Computed values

When WO3 (P21/c) is measured, the band gap is 2.8 eV (n-type). According to M08-HX, substitutional Te on the W site in alpha-tungstia (space group P4/ncc, no. 130) (1 of 8 replaced) has a theoretical widest band gap in the vicinity of the Fermi level of 5.115 eV and a theoretical highest occupied to lowest unoccupied eigenvalue gap of 5.115 eV. According to r2SCAN-L, a neutral vacant Se site (site 2 of 3) in W3MoSe3Te5 (space group Cm, no. 8) (24-atom supercell) has a theoretical widest band gap in the vicinity of the Fermi level of 0.363 eV and a theoretical highest occupied to lowest unoccupied eigenvalue gap of 0.363 eV. According to DD-PBE0, orthorhombic silicon(IV) sulfide has a theoretical widest band gap in the vicinity of the Fermi level of 4.432 eV and a theoretical highest occupied to lowest unoccupied eigenvalue gap of 4.432 eV. At the r2SCAN+D4 level, Rb4Cl3Br (space group I4/mmm, no. 139) shows a theoretical widest band gap in the vicinity of the Fermi level of 5.308 eV and a theoretical highest occupied to lowest unoccupied eigenvalue gap of 5.308 eV. At the DFT-HSE06 level, substitutional Lu on the Hf site in Ba2HfSe4 (space group P21/m, no. 11) (1 of 4 replaced) shows a theoretical widest band gap in the vicinity of the Fermi level of 2.439 eV and a theoretical highest occupied to lowest unoccupied eigenvalue gap of 0.000 eV. As measured, undoped BaZrO3 (perovskite, Pm-3m) has a band gap of 5.0 eV (powder, optical spectroscopy). According to DFT-PBEsol, Hf substituting for Zr in BaZrO3 (space group R-3c) (1 in 6) (remark: doubtful: the cell may not be fully relaxed) has a theoretical widest band gap in the vicinity of the Fermi level of 3.243 eV and a theoretical highest occupied to lowest unoccupied eigenvalue gap of 3.243 eV. Experimentally, undoped BaO (phase not stated) has a band gap of 3.8 eV (123 to 303 K). At the DFT-r2SCAN level, Lu substituting for Ba in NiAs-type BaO (space group P63/mmc) (4.17% Lu) shows a theoretical widest band gap in the vicinity of the Fermi level of 2.875 eV and a theoretical highest occupied to lowest unoccupied eigenvalue gap of 0.000 eV. As measured, undoped Y3Al5O12 (garnet, Ia-3d) has a band gap of 6.6 eV. According to DFT-r2SCAN, Sc substituting for Y in YAG (Y3Al5O12) (space group Ia-3d) (1 in 12) has a theoretical widest band gap in the vicinity of the Fermi level of 4.838 eV and a theoretical highest occupied to lowest unoccupied eigenvalue gap of 4.838 eV. Experiment gives Nb2O5 (phase not stated) a band gap of 3.4 eV (n-type). At the DFT-HSE06 level, substitutional Al on the Nb site in zeta-diniobium pentoxide (1 of 8 replaced) shows a theoretical widest band gap in the vicinity of the Fermi level of 2.445 eV, a theoretical highest occupied to lowest unoccupied eigenvalue gap of 2.445 eV, a total spin magnetic moment of the cell of 2 μ_B and a largest atomic spin magnetic moment of 0.829 μ_B. According to DD-PBE0, substitutional Sn on the P site in SrPS3 (space group P21/c, no. 14) (dopant: Sn, 25%) has a theoretical widest band gap in the vicinity of the Fermi level of 2.534 eV, a theoretical highest occupied to lowest unoccupied eigenvalue gap of 1.394 eV, a total spin magnetic moment of the cell of 1 μ_B and a largest atomic spin magnetic moment of 0.109 μ_B. According to PBE0, a neutral Al antisite on the Sc site (site 1 of 3) in ScAlN2 (space group P4mm, no. 99) (48-atom supercell) has a theoretical widest band gap in the vicinity of the Fermi level of 2.133 eV and a theoretical highest occupied to lowest unoccupied eigenvalue gap of 2.133 eV. According to revPBE0, a neutral O vacancy (3-fold site) in Cs2ZrO3 (space group Cmcm) (36-atom cell) has a theoretical widest band gap in the vicinity of the Fermi level of 3.291 eV and a theoretical highest occupied to lowest unoccupied eigenvalue gap of 2.807 eV.